Simulation summary

Calculations on a nanosheet of aluminum monoselenide (+0.75% uniaxial strain along the shortest lattice vector) with PBEsol yield a CBM effective mass of 0.33 m_e. With PBE, we obtain for Nb3B4 (Immm) (-2% biaxial strain in the (001) plane) a length of lattice vector a of 3.085 Å, a b-axis lattice constant of 3.241 Å, a lattice parameter c of 14.28 Å, a ρ of 7.487 g/cm3, an avg. NN distance r<sub>NN</sub> of 2.058 Å and a shortest Nb nearest-neighbour distance of 2.366 Å. Experimentally, Nb3B4 (Immm) has a = 3.137, b = 3.305, c = 14.82 Å (diffraction, on the paper's own axes). Experimentally, unstrained Nb3B4 (Immm) has a density of 7.32 g/cm³ (X-ray). Calculations on PbHgSeTe (P3m1) with r²SCAN yield a mean atomic volume of 38.0 Å³ per atom. With r²SCAN, we obtain for Sn5C3 (P-43m) (remark: doubtful: it includes the strain energy of another functional's geometry) a ΔE<sub>f</sub> of 0.94 eV per atom. With PBEsol, we obtain for a sheet of P2Se3 (+1% uniaxial strain in its plane, at right angles to a shortest lattice vector) (remark: doubtful: the k-points may have missed a band edge, or a crossing of bands) a harmonic mean of the directional hole effective masses of 0.623 m_e. With PBEsol, we obtain for trigonal PbZn<sub>3</sub>S<sub>4</sub> (P3m1) a ΔE<sub>f</sub> of -0.65 eV per atom. With B3LYP, we obtain for beta-Ge3N4 (P63/m) (+2.25% uniaxial strain along [1-100]) a calculated electronic band gap of 3.88 eV. With SCAN, we obtain for hexagonal Mg<sub>3</sub>ZnO<sub>4</sub> (P-6m2) a calculated direct gap E<sub>g</sub>,dir of 3.250 eV. Calculations on 1T-TaSe2 (P-3m1) (-2% biaxial strain in the (0001) plane) with r2SCAN+rVV10 (remark: without LO-TO splitting) yield a top zone-centre optical mode of 276 cm⁻¹. With PBE+U, we obtain for cubic NaTl<sub>2</sub>NiF<sub>6</sub> (Fm-3m) a mean atomic volume of 14.9 Å³ per atom. With PBEsol, we obtain for PbSb2O6-type CaSb2O6 (P-31m) (remark: without LO-TO splitting) a top zone-centre optical mode of 648 cm⁻¹. With GW (G₀W₀@PBE), we obtain for KNbO3 (Pm-3m) (+0.75% shear strain between [001] and [110]) a calculated electronic band gap of 2.48 eV. With PBEsol, we obtain for hexagonal Mn<sub>6</sub>GaSn (P-6m2) (-0.8% uniaxial strain parallel to [0001]) a net magnetic moment μ of 1.00 Bohr magnetons per atom. With HSE06, we obtain for KSnClI2 (P4/mmm) (at 4 GPa) a calculated electronic band gap of 0.00 eV. With AM05, we obtain for TaCoIr (Imma) a mean density of states in a window of roughly ±0.2 eV centred on E<sub>F</sub> of 1.282 states/eV per atom, a degree of spin polarisation around E<sub>F</sub> of -17.07 % and a largest on-site spin moment of 0.618 μ_B. With PBE, we obtain for tetragonal NbRu a length of lattice vector a of 3.060 Å, a lattice parameter c of 3.401 Å, a ρ of 10.12 g/cm3 and an avg. NN distance r<sub>NN</sub> of 2.752 Å. Measurements on it find a = 3.053, c = 3.408 Å (diffraction). With PBEsol, we obtain for rhombohedral Al<sub>5</sub>PAs<sub>4</sub> (R3m) (lattice parameters set to Ga<sub>5</sub>PAs<sub>4</sub> values) a harmonic mean of the directional hole effective masses of 0.265 m_e. With PBE+U, we obtain for CsVO3 (Pbcm) a net magnetic moment μ of 0.00 Bohr magnetons per atom. Calculations on tetragonal Ag<sub>2</sub>InGaSe<sub>4</sub> (I-4) with PBEsol yield a shear modulus (VRH average) of 16.31 GPa, an E<sub>Hill</sub> of 44.68 GPa, a C<sub>11</sub> of 71.71 GPa, a C<sub>12</sub> of 51.01 GPa, a C<sub>13</sub> of 50.26 GPa and a C<sub>33</sub> of 67.83 GPa. Calculations on orthorhombic WMo (Cmm2) with LDA yield a length of lattice vector a of 3.118 Å, a b-axis lattice constant of 4.406 Å, a lattice parameter c of 17.68 Å, a ρ of 15.30 g/cm3, an avg. NN distance r<sub>NN</sub> of 2.697 Å and a minimum nearest-neighbour distance for W of 2.699 Å. With PBE+D3(BJ), we obtain for orthorhombic Al<sub>4</sub>SbAs<sub>3</sub> (Pmm2) (remark: doubtful) a harmonic mean of the directional hole effective masses of 0.359 m_e. Calculations on a nanosheet of molybdenum diselenide with PET-OMat-S (machine-learned potential) yield a lowest optical-branch frequency at the BZ center (negative for an imaginary mode) of 162.1 cm⁻¹. With PBE, we obtain for dhcp palladium a mean atomic volume of 15.3 Å³ per atom. Experimentally, Pd (Fm-3m) has a volume of 14.75 Å³/atom (diffraction). With r²SCAN, we obtain for monoclinic RhCu<sub>2</sub>Al<sub>6</sub> (C2/m) (at p = 5 GPa) a longest Rh–neighbour distance in the first coordination sphere of 2.765 Å and a change in cell volume of -4.101 %. Calculations on orthorhombic CrMo<sub>2</sub>CN<sub>2</sub> (Imm2) with PBEsol yield a ΔE<sub>f</sub> of -0.27 eV per atom. With PBEsol, we obtain for trigonal GaAlBi<sub>2</sub> (P3m1) ((0001) plane strained biaxially by +3%, remaining dimensions unchanged) an avg. NN distance r<sub>NN</sub> of 2.790 Å, a shortest Bi nearest-neighbour distance of 2.782 Å and a longest Bi–neighbour distance in the first coordination sphere of 2.804 Å. With HSE03, we obtain for orthorhombic CsCuS<sub>2</sub> (Cmcm) a calculated direct gap E<sub>g</sub>,dir of 1.804 eV. Calculations on monoclinic HgPb<sub>2</sub>Sn (Cm) (at p = 4.5 GPa) with PBEsol yield a length of lattice vector a of 5.928 Å, a b-axis lattice constant of 3.301 Å, a lattice parameter c of 10.53 Å, a ρ of 11.95 g/cm3, an avg. NN distance r<sub>NN</sub> of 3.109 Å and a shortest Pb nearest-neighbour distance of 3.120 Å. With LDA, we obtain for orthorhombic CoNiGeSi (Pmn2<sub>1</sub>) (biaxial ε<sub>∥</sub> = -3.6%, (001) plane) a mean density of states in a window of roughly ±0.2 eV centred on E<sub>F</sub> of 0.368 states/eV per atom, a strain energy per atom of 33.37 meV/atom and an average in-plane stress (σ<sub>xx</sub> + σ<sub>yy</sub>)/2 (tensile > 0) of -12.77 GPa. Calculations on a nanosheet of GaGe<sub>2</sub>SbS<sub>5</sub> with PBE yield an avg. NN distance r<sub>NN</sub> of 2.616 Å, a thickness between the outermost atoms of 12.40 Å, a length of lattice vector a of 3.786 Å and an avg. NN distance at the Ga site (6 neighbors) of 2.598 Å. Calculations on a nanosheet of Ga<sub>2</sub>TeSe (uniaxial strain of +1% in the sheet plane, transverse to the shortest primitive vector) with SevenNet-l3i5+D3(BJ) (machine-learned potential) (remark: without LO-TO splitting) yield a top zone-centre optical mode of 261 cm⁻¹. Calculations on trigonal MoHfP<sub>2</sub> (P-3m1) (+2.4% uniaxial strain parallel to [11-20]) with LDA yield a mean density of states in a window of roughly ±0.2 eV centred on E<sub>F</sub> of 0.438 states/eV per atom.